According to r²SCAN, Ru₃Ge (space group #194) has a cell volume per atom of 13.8 Å3/atom.
According to r²SCAN, MgSi₂P₂S₂ (space group #43) has a cell volume per atom of 20.6 Å3/atom.
According to r²SCAN, Gd₇Ni₄Sb₇ (space group #146) has an enthalpy of formation of -1.07 eV per atom.
At the r²SCAN level, MnRhSi (space group #62) shows a cell volume per atom of 13.9 Å3/atom.
At the r²SCAN level, V₂AgAl (space group #129) shows a ρ_calc of 6.58 g/cm^3, a cohesion energy of 4.12 eV per atom and a density of states at the Fermi level of 0.46 per eV per atom.
According to r²SCAN+U, Zn₃VO₅ (space group #4) has an enthalpy of formation of -1.90 eV per atom.
At the r²SCAN+U+rVV10 level, Ti₂SnO₄ (space group #81) shows a cell volume per atom of 14.0 Å3/atom.
According to r²SCAN, Nb4Ge3 (space group P-31m) has a magnetization M of 0.00 μB per atom.
According to r²SCAN, CoPd5Ge3 (space group P-62m) has a shear modulus of 46 GPa and a Young's modulus E of 125 GPa.
At the r²SCAN level, RbPO3 (space group Cmcm) shows a cell volume per atom of 16.4 Å3/atom. In experiments on RbPO3 (P21/c), the volume is 16.50 Å³/atom (diffraction).
According to r²SCAN+rVV10, KAg₃Se₂ (space group #12) has a ρ_calc of 6.15 g/cm^3, a formation energy with respect to competing phases of -4 meV atom⁻¹ and a cohesion energy of 3.14 eV per atom.
At the r²SCAN+rVV10 level, InSn (space group #191) shows a cell volume per atom of 26.5 Å3/atom.
According to r²SCAN+U, KSrTiOsO₆ (space group #216) has a largest atom-resolved magnetic moment of 1.11 μB, a saturation magnetization of 0.00 T, an absolute DOS spin polarization at EF of 0.00 % and an energetic preference for ferromagnetism over the lowest-lying alternative ordering of -184 meV per magnetic atom.
According to r²SCAN+rVV10, TiWS₄ (space group #8) (remark: the magnetic order is undecided) has a magnetization M of 0.00 μB per atom.
According to r²SCAN+U+rVV10, BiCoGeO₅ (space group #55) has a cell volume per atom of 11.3 Å3/atom.
According to r²SCAN, ZrNiAg₂ (space group #51) has an enthalpy of formation of -0.18 eV per atom.
At the HSE06 level, V₂SiO₄ (space group #74) shows a computed electronic band gap of 2.89 eV.
According to r²SCAN, Ti5Ge4 (space group Pnma) has a cell volume per atom of 16.0 Å3/atom.
At the r²SCAN level, TiAu₆ (space group #148) shows an enthalpy of formation of -0.20 eV per atom.
According to PBEsol+DMFT at 600 K with a fixed double counting, FeAg (space group #123) (double counting: fixed, bands: pbesol, kelvin: 600) has a minimum of the magnetic-ion character at the VBM and at the CBM (DMFT, 0 if gapless or if the gap is set by a wide band) of 0.00 % and a mean persistent Fe moment (DMFT) of 2.67 μB.
At the r²SCAN level, Y₆Ni₂Ag (space group #71) shows a shear modulus of 20 GPa and a Young's modulus E of 53 GPa.
According to r²SCAN, Ta₅C₃ (space group #166) has a ρ_calc of 14.88 g/cm^3, a formation energy with respect to competing phases of 4 meV atom⁻¹, a cohesion energy of 8.53 eV per atom and a density of states at the Fermi level of 0.36 per eV per atom.
At the r²SCAN level, YNb₂O₃ (space group #2) shows a ρ_calc of 6.50 g/cm^3, a cohesion energy of 6.96 eV per atom and a density of states at the Fermi level of 0.216 per eV per atom.
According to r²SCAN, brizziite (sodium antimonate) has a cell volume per atom of 13.0 Å3/atom. When it is measured, the volume is 12.92 Å³/atom (diffraction).
At the r²SCAN level, CoAlB₃O₇(OH) (space group #42) shows a direction-averaged CLTE at 300 K (full QHA with r2SCAN) of 4.3 ×10⁻⁶ K⁻¹ and a r²SCAN fraction of the positive part of CTE(300 K) compensated by modes with γi < 0 of 0.00 %.
At the r²SCAN level, a (111)-oriented surface of Co₂ZrGe (space group #225) shows a surface formation energy of 2.31 J m-2.
According to r²SCAN, ZrMoBN (space group #63) has a ρ_calc of 7.86 g/cm^3, a formation energy with respect to competing phases of -30 meV atom⁻¹, a cohesion energy of 6.84 eV per atom and a density of states at the Fermi level of 0.20 per eV per atom.
At the r²SCAN level, Zr₅O₃ (space group #5) shows a cell volume per atom of 15.7 Å3/atom.
At the r²SCANh level, Lu₂MgHfO₆ (space group #14) shows a magnetization M of 0.00 μB per atom.
At the r²SCAN+U level, Rb₃Cu₂O₅ (space group #63) (remark: the magnetic order is undecided) shows a largest atom-resolved magnetic moment of 0.94 μB, a saturation magnetization of 0.05 T and an energetic preference for ferromagnetism over the lowest-lying alternative ordering of 0.0 meV per magnetic atom.
At the r²SCAN+rVV10 level, Zr₃O₂N₂I₂ (space group #164) shows an enthalpy of formation of -2.32 eV per atom.
At the GGA-PBEsol level, RbLuGeTeO₇ (space group #46) shows a cell volume per atom of 12.4 Å3/atom.